Computed values

According to MS-PBEl, HfTa2TiO8 (P2/m) (at p = 7.5 GPa) has a net spin moment of 0.15 μ_B/atom.
According to r²SCAN-L, RuVCoGa (F-43m) has a net spin moment of 0.25 μ_B/atom. Experiment gives RuVCoGa (alloy, Pm-3m) a saturation moment per atom of 0.21 μB (5 K, VSM magnetisation isotherm up to 40 kOe).
At the rVV10 level, Fe6Co (R-3m) (at p = 4.5 GPa) shows a net spin moment of 2.21 μ_B/atom.
According to vdW-DF-cx, Fe3Ni (P4/mmm) has a net spin moment of 2.09 μ_B/atom.
At the DFT (PBEsol) level, BaLaMn2S5 (P4/mmm) ((001) in-plane biaxial strain of -1.5%) shows a net spin moment of 0.92 μ_B/atom.
At the DFT (PBEsol) level, CoNi5 (P-62m) ((0001) in-plane biaxial strain of -2%) shows a net spin moment of 0.80 μ_B/atom.
According to HSE06 hybrid DFT, WIr2Co (Amm2) has a net spin moment of 0.41 μ_B/atom.
According to DFT (PBEsol), Fe2Sn (P-3m1) (AFM stacking of FM (11-20) layers) has a net spin moment of 0.00 μ_B/atom.
At the TM level, FeCSi (C2/m) (AFM stacking of FM (010) layers) shows a net spin moment of 0.00 μ_B/atom.
According to r²SCAN+SOC, Fe2NiPb (P4/mmm) has a net spin moment of 1.45 μ_B/atom.
According to mBJ, H4MnO2Cl2 (C2/m) (+3% uniaxial strain along [001]) (remark: not the ground state) has a net spin moment of 0.56 μ_B/atom.
At the HSE06 hybrid DFT level, KRbMnF5 (Pmmm) shows a net spin moment of 0.50 μ_B/atom.
According to DFT (PBEsol), Mn7Pd9 (I4/mmm) (remark: not the ground state) has a net spin moment of 1.93 μ_B/atom.
According to LDA (VWN), CrMn2Cu (Fm-3m) (remark: doubtful) has a net spin moment of 0.88 μ_B/atom.
According to DFT (PBEsol), Cr5Ir (P4/mmm) ((001) in-plane biaxial strain of +1.5%) has a net spin moment of 0.18 μ_B/atom.
At the DFT (PBEsol) level, Fe3Si2 (R-3m) ((0001) in-plane biaxial strain of -2.25%) shows a net spin moment of 0.92 μ_B/atom.